Calculated properties

vdW-DF2 run on cubic EuF₂ (remark: the same as without the splitting, since it is a metal in vdW-DF2) finished: frequency of the highest optical mode at Γ with LO–TO splitting = 268 cm^-1; vs experiment: zone-centre LO phonon = 347 cm⁻¹ (fluorite, 298 K)
r2SCAN run on otavite (CdCO₃) (space group R3̄c, No. 167) finished: volume = 11.5 Å^3/atom; vs experiment: volume = 11.39 Å³/atom (diffraction)
BLYP run on Cr2GeC MAX phase (space group P63/mmc) finished: volume = 11.9 Å^3/atom
revPBE run on EuZn₂P₂ (space group P3̄m1, No. 164) finished: lattice parameter along the a axis = 4.121 Å, cell length c = 6.938 Å; vs experiment: a = 4.085, c = 7.002 Å (trigonal anti-La2O3 (CaAl2Si2) type, single crystal, 213 K, single-crystal X-ray diffraction)
LAK run on B20 RuGe finished: lattice parameter along the a axis = 4.911 Å; vs experiment: a = 4.85 Å (cubic)
r2SCANh run on ReCl₃ (space group R3̄m, No. 166) finished: formation enthalpy = -0.88 eV per atom; vs experiment: formation enthalpy = -263.6 kJ/mol (hexagonal, 298 K)
HSE06+D3 run on Ba₂GdNbO₆ double perovskite (space group I4/m, No. 87) finished: computed Eg = 4.65 eV
rVV10 run on hexagonal TaSi₂ finished: formation enthalpy = -0.34 eV per atom; vs experiment: formation enthalpy = -119.2 kJ/mol (hexagonal)
r2SCAN+D4 run on Ge (remark: without LO-TO splitting) finished: ω_max(Γ) = 300 cm^-1; vs experiment: highest zone-centre phonon = 301 cm⁻¹ (diamond type, Raman scattering)
r2SCAN run on B2 YMg (space group Pm3̄m, No. 221) finished: volume = 27.8 Å^3/atom; vs experiment: volume = 27.20 Å³/atom (diffraction)
optB88-vdW run on WB₄ (space group P6₃/mmc, No. 194) finished: formation enthalpy = -0.21 eV per atom
PBEsol run on TiS₃ (space group P2₁/m, No. 11) finished: computed minimum vertical gap between the valence and conduction bands = 0.19 eV; vs experiment: band gap = 1.3 eV
vdW-DF3-opt2 run on hexagonal YSi₂ finished: lattice parameter along the a axis = 4.088 Å, cell length c = 3.922 Å; vs experiment: a = 3.83, c = 4.14 Å (diffraction)
HSEsol run on α-Li₃BO₃ finished: optical permittivity ε_opt = 2.51
BEEF-vdW run on cubic BaF₂ (remark: without LO-TO splitting) finished: ω_max(Γ) = 227 cm^-1; vs experiment: highest zone-centre phonon = 240.9 cm⁻¹ (fluorite, single crystal, 300 K, Raman spectroscopy)
r2SCAN+rVV10, corrected for spin-orbit coupling run on beta-BeI₂ finished: computed minimum vertical gap between the valence and conduction bands = 4.02 eV